Computed values

| Formula | Symmetry | Theory | Elastic constant C44 [GPa] | Poisson's ratio (Hill average) | Longitudinal speed of sound in a polycrystal [km/s] | Transverse speed of sound in a polycrystal [km/s] | Elastic Debye temperature [K] | measured |
|---|---|---|---|---|---|---|---|---|
| L12 TiAl3 | Pm-3m, no. 221 | r²SCAN | 87.91 | 0.224 | 8.011 | 4.780 | 632.4 | TiAl3 (I4/mmm): Poisson's ratio 0.18; TiAl3 (I4/mmm): Debye temperature 681 K (single crystal, 295 K, from elastic constants, ultrasonic velocities) |
| rhombohedral BaPdBi2O6 | R3, no. 146 | SevenNet-l3i5 (machine-learned potential) | 23.15 | 0.331 | 3.641 | 1.832 | 237.6 | - |